First-principles data

We ran WC on a freestanding sheet of AsGaP₂ (-0.75% uniaxial strain along the shortest lattice vector) and found that its calculated band gap is 0.2 eV. When α-Ga₂O₃ (+1.5% uniaxial deformation along [11̄00]) is calculated with HSE06@PBE, the calculated band gap is 4.3 eV. When unstrained Ga2O3 (α, corundum, R-3c) is measured, the band gap is 5.1 eV. We ran r2SCAN+rVV10 on ordered In₀.₂₅Ga₀.₇₅Te (space group P3m1) (lattice parameters set to InGa₃Se₄ values) and found that its calculated band gap is 0.1 eV. When B₅InN₃P₃ (space group P3m1) is calculated with r2SCAN, the calculated band gap is 0.0 eV. When SnSi5C6 (space group P3m1) (+2.4% biaxial strain in the (0001) plane, other dimensions held) is calculated with HSE06@PBE, the calculated band gap is 2.0 eV. We ran revPBE on AsAuSSe (space group R3m) (at 3 GPa) and found that its calculated band gap is 0.6 eV. We ran LDA on AgCoMnSn (space group F4̄3m) (-0.8% uniaxial deformation along [111]) and found that its calculated band gap is 0.0 eV. When K2Au4CdS4 (space group Ibam) (+1.5% biaxial strain in the (010) plane) is calculated with PBE, the calculated band gap is 2.0 eV. In the lab, unstrained K2Au4CdS4 (orthorhombic) shows a band gap of 2.79 eV. We ran HSE06 on a freestanding sheet of ordered Sn₀.₅Ge₀.₅Te₂ and found that its calculated band gap is 0.0 eV. When O₃Sc₂ (space group R3̄c) (-3% uniaxial deformation along [11̄00]) is calculated with r2SCAN, the calculated band gap is 4.7 eV. As measured, unstrained O3Sc2 (Ia-3) has a band gap of 6.0 eV (approximate). We ran PBEsol on AlGe₂O₆Ta (space group Fm3̄m) (at 8 GPa) and found that its calculated band gap is 2.0 eV. We ran PBEsol on AlN₈Sc₆Y (space group Pmm2) (remark: doubtful: the gap is so narrow that the bands may be crossed or inverted) and found that its calculated band gap is 0.1 eV. We ran r2SCAN on MgO₃Zn₂ (space group P6₃mc) and found that its calculated band gap is 1.9 eV. Experiment gives MgO3Zn2 (alloy, P63mc) a band gap of 3.99 eV (film, optical transmission). We ran HSE06@PBE on Br₂HMgNa (space group Pmmm) and found that its calculated band gap is 4.8 eV. We ran HSE06 on a freestanding sheet of CuI₆Zn₂ (remark: doubtful: the k-mesh, or the interpolation on it, may be too coarse) and found that its calculated band gap is 0.0 eV. We ran r2SCAN on B2 AlRu (-4.5% uniaxial deformation along [001]) and found that its calculated band gap is 0.0 eV. In the lab, unstrained AlRu (Pm-3m) shows a band gap of 0 eV (metallic, no gap).